Computed values

TiGeNbTe$_{4}$ in P$\bar{1}$
functional: r²SCAN+rVV10
density: 6.52 g/cm³
energy above competing phases: 34 meV/atom
cohesive energy: 4.28 eV/atom
states at Fermi level: 0.19 per eV per atom

Ba$_{2}$HfNbTe$_{6}$ in P2/m
functional: DFT-r2SCAN
formation energy: -1.20 eV/atom

ZrMnGe in Pnma
functional: DFT-r2SCAN
net magnetic moment: 0.00 μB/atom

SrSn$_{2}$Sb$_{2}$As$_{4}$ in P3m1
functional: DFT-r2SCAN
net magnetic moment: 0.00 μB/atom

brezinaite (Cr$_{3}$S$_{4}$)
functional: DFT-r2SCAN
shear modulus: 44 GPa
Young's modulus: 110 GPa

KCrTe$_{2}$ in Fd$\bar{3}$m
functional: r²SCAN+rVV10
bulk modulus: 40 GPa

TiV$_{2}$O$_{6}$ in Fdd2
functional: r²SCAN+U
remark: not an altermagnet
spin polarisation of a current along its best direction: 0.00 %
largest altermagnetic splitting: 0.00 eV
mean altermagnetic splitting: 0.000 eV

Sn$_{4}$As$_{2}$Se in R$\bar{3}$m
functional: r²SCAN+rVV10
density: 6.50 g/cm³
energy above competing phases: 29 meV/atom
cohesive energy: 3.41 eV/atom
states at Fermi level: 0.20 per eV per atom

TiMnGe in P$\bar{6}$2m, double counting: fixed, kelvin: 600
functional: PBEsol+DMFT at 600 K with a fixed double counting, paramagnetic
paramagnet's gap by DMFT: 0.0 eV
lasting local moment by DMFT: 2.10 μB
instantaneous local moment by DMFT: 2.77 μB

Na$_{8}$CeZr$_{3}$O$_{12}$ in C2
functional: DFT-HSE06
net magnetic moment: 0.00 μB/atom

Zn$_{3}$TeSe$_{2}$O$_{4}$ in P2$_{1}$
functional: r²SCAN+rVV10
formation energy: -1.07 eV/atom

antiperovskite Ca$_{3}$BiN in Pm$\bar{3}$m
functional: DFT-r2SCAN
volume: 23.4 Å³/atom
expt.: volume = 23.36 Å³/atom (diffraction)